Sc3GaO6 in P-3m1 by revM11 -> calculated energy band gap 9.7 eV
LaPt3Zn2 in P6/mmm by DFT-PBEsol -> second-order elastic constant C33 292.2 GPa, second-order elastic constant C44 65.79 GPa, Drude plasma energy ħω_p averaged over directions 4.826 eV, bare in-plane plasma frequency ωp,ab 3.619 eV, ωp ∥ c 6.610 eV, direction-averaged resistivity scaling figure of merit (ρ0λ) 14.72 10⁻¹⁶ Ω m²
Rb2NaIrO6 in Fm-3m by DFT (r2SCAN) -> electron effective mass 1.05 m_0
RuPt in P4/mmm by mBEEF -> calculated energy band gap 0.0 eV
Cs2Bi2O5 in P1, uniaxial strain ∥ [100]: -0.75% by MACE-MPA-0+D3(BJ) (machine-learned potential) -> ΔE vs. the undeformed cell 0.234 meV/atom, uniaxial normal stress (compression negative) -0.438 GPa
Ti2Ag in I4/mmm, uniaxial strain ∥ [001]: -1% by LAK -> atomic volume 18 Å^3/atom
SrCa3Sb4N4 in Cm by PET-OMAD-S (machine-learned potential) -> ΔHf -0.6 eV atom⁻¹
LaRuBiO6 in P312 by DFT (r2SCAN) -> ΔHf -1.9 eV atom⁻¹
Cd3ZnS2Te2 in P3m1, at 6 GPa by DFT (r2SCAN) (remark: without LO-TO splitting) -> top zone-centre optical mode 341 cm^-1
MgCd5S3Se3 in P3m1 by MS2 -> electron effective mass 0.15 m_0
SnGe3S8 in C2/m by rVV10 -> calculated energy band gap 0.5 eV
YLu3S8 in P1, fixed YSc3S8 cell by hybrid DFT (HSE06) -> calculated minimum direct band gap 2.919 eV
GeSi5 in P3m1 by hybrid DFT (HSE06) -> calculated energy band gap 1.1 eV
CoSi2N2S2 in C2/m, at 2 GPa by PBEsol+SOC -> net spin moment 0.1 μB per atom
HfRhIrSn in F-43m by PBEsol+DMFT -> max. long-lived d moment (PM state) 0.130 μ_B, largest instantaneous d-shell magnetic moment 1.163 μ_B, quasiparticle mass enhancement 1/Z 1.081
AgTaCl6 in R-3, at 0.5 GPa by hybrid DFT (HSE06) (remark: without LO-TO splitting) -> top zone-centre optical mode 383 cm^-1
Nb3WS8 in C2/m by r²SCAN+D3(BJ) -> lowest zone-center optical phonon frequency (negative if imaginary) 70.85 cm^-1
Al5PAs2Sb2 in Imm2 by r²SCANh -> calculated energy band gap 1.8 eV
In2GaAl2As5 in R3m, at 1 GPa by hybrid DFT (HSE06) -> calculated minimum direct band gap 1.067 eV
PbHg4Te3Se2 in C2/m by PBEsol+D3(BJ) (remark: doubtful: it includes the strain energy of another functional's geometry) -> ΔHf -0.1 eV atom⁻¹
IrPt2 in C2/m by HISS -> D(E) averaged from about 0.4 eV below to about 0.4 eV above EF 0.873 states/eV per atom
MgCd2Zn2S5 in Imm2 by BLYP -> hole effective mass mh* harmonically averaged over directions 0.466 m_0, G_Hill 21.96 GPa, VRH-averaged elastic modulus E 57.67 GPa, Voigt-Reuss-Hill Poisson ratio ν_VRH 0.313, isotropic aggregate VP 4.696 km/s
anatase-type SnO2 by DFT (r2SCAN) (remark: doubtful: two programs disagree under PBEsol) -> lattice contribution to the c-axis thermal conductivity at 300 K 17.93 W/(m·K), mean κ_lat of the monoisotopic crystal at T = 300 K 24.58 W/(m·K); vs lab value: SnO2 (P42/mnm): thermal conductivity 98 W/(m K) (along c, 300 K)
YZnGa2Al4 in P4/mmm by hybrid DFT (HSE06) -> D(E) averaged from about 0.2 eV below to about 0.2 eV above EF 0.387 states/eV per atom
CsGeSb in P3m1 by MACE-MPA-0 (machine-learned potential) -> atomic volume 36 Å^3/atom
Cu2O3 in Fdd2 by hybrid DFT (HSE06) -> ΔHf -0.3 eV atom⁻¹
Sn2HgO2Cl2 in C2/m by rVV10 -> electron effective mass 0.51 m_0
Ca5VO6 in C2/m, +2% uniaxial strain along [010] by DFT-PBEsol (remark: not the ground state; without LO-TO splitting) -> top zone-centre optical mode 471 cm^-1
Ni2In-type Fe2Ge by DFT-PBEsol -> D(E) averaged from about 0.2 eV below to about 0.2 eV above EF 0.959 states/eV per atom, near-EF spin polarization -39.69 %, max. atomic spin moment ms 2.278 μ_B
Na2GaF5 in P4/mmm by DFT-PBEsol -> lowest zone-center optical phonon frequency (negative if imaginary) -112.5 cm^-1, relative permittivity εr (electronic contribution, averaged over directions) 1.897, orientationally averaged refractive index in the long-wavelength limit 1.377, double refraction (ne − no) 0.029
Zn4SSe3 in P-4m2 by hybrid DFT (HSE06) -> calculated energy band gap 2.6 eV
Nb4Ir in I4/m by vdW-DF-cx -> atomic volume 17 Å^3/atom